Calculated properties

Cs4HF3 [Pm-3m, no. 221] by WC => directional harmonic mean hole mass ⟨1/mh*⟩⁻¹ 0.545 m₀
elpasolite caesium silver antimony chloride by DFT (LDA) => directional harmonic mean hole mass ⟨1/mh*⟩⁻¹ 0.395 m₀
calcite-type zinc(II) carbonate by DFT-PBEsol => directional harmonic mean hole mass ⟨1/mh*⟩⁻¹ 1.658 m₀
RbNa3Br4 [Pm-3m, no. 221] by PBE+D4 => directional harmonic mean hole mass ⟨1/mh*⟩⁻¹ 1.126 m₀, energy of mixing ΔE_mix (reference states: NaBr and RbBr, both in space group Fm-3m) 80.01 meV/atom
anatase titania, -1% biaxial strain in the (001) plane by DFT-PBEsol => directional harmonic mean hole mass ⟨1/mh*⟩⁻¹ 1.437 m₀, strain energy Es 2.044 meV/atom, average in-plane stress (tensile positive) -2.745 GPa [experimental value: unstrained TiO2 (anatase, I41/amd): hole mass 0.8 m_e (298 K)]
zinc-blende carborundum, -0.5% biaxial strain in the (001) plane by GFN1-xTB (tight binding) (remark: doubtful) => directional harmonic mean hole mass ⟨1/mh*⟩⁻¹ 0.726 m₀ [experimental value: unstrained SiC (3C, F-43m): hole mass 0.45 m_e]
CuAg3I4 [P-43m, no. 215] by DFT-PBE => directional harmonic mean hole mass ⟨1/mh*⟩⁻¹ 0.486 m₀, modulus of rigidity (Hill average) 7.52 GPa, VRH Young's modulus 20.74 GPa, frequency of the highest optical mode at Γ in the computed cell 119.1 cm-1, energy of mixing ΔE_mix (reference states: CuI and AgI, both in space group F-43m) 4.678 meV/atom, νH 0.379
stannic oxide (SnO2) [P-3m1, no. 164] by r2SCAN+D3(BJ) (remark: doubtful) => directional harmonic mean hole mass ⟨1/mh*⟩⁻¹ 3.160 m₀
zinc-blende BP [F-43m], +2.4% biaxial strain in the (001) plane by GFN1-xTB (tight binding) => directional harmonic mean hole mass ⟨1/mh*⟩⁻¹ 0.221 m₀, strain energy Es 13.99 meV/atom, average in-plane stress (tensile positive) 7.534 GPa
ScInN2 [P3m1] by revTPSS (remark: doubtful) => directional harmonic mean hole mass ⟨1/mh*⟩⁻¹ 0.541 m₀
2H-ScCuO2 by AM05 (remark: doubtful) => directional harmonic mean hole mass ⟨1/mh*⟩⁻¹ 2.157 m₀
wurtzite ZnS [P63mc], -3% biaxial strain in the (11-20) plane, other dimensions held by rev-vdW-DF2 => directional harmonic mean hole mass ⟨1/mh*⟩⁻¹ 0.454 m₀ [experimental value: unstrained ZnS (P63mc): hole mass 0.49 m_e (in the basal plane, top)]
Ba2Mg4BiAs3 [Cm, no. 8] by DFT (LDA) => directional harmonic mean hole mass ⟨1/mh*⟩⁻¹ 0.210 m₀, energy of mixing ΔE_mix (reference states: BaMg2Bi2 and BaMg2As2, both in space group P-3m1) 22.25 meV/atom
InAlP2 [P-4m2, no. 115], on the lattice of GaAlP2 by optB88-vdW => directional harmonic mean hole mass ⟨1/mh*⟩⁻¹ 0.282 m₀
ceria (cerium(IV) oxide), +2.25% biaxial strain in the (001) plane, other dimensions held by mBJ => directional harmonic mean hole mass ⟨1/mh*⟩⁻¹ 1.781 m₀
BaCu2Se2 [I4/mmm, no. 139], -1% biaxial strain in the (001) plane by DFT-PBEsol (remark: doubtful: the gap is so narrow that the bands may be inverted) => directional harmonic mean hole mass ⟨1/mh*⟩⁻¹ 0.195 m₀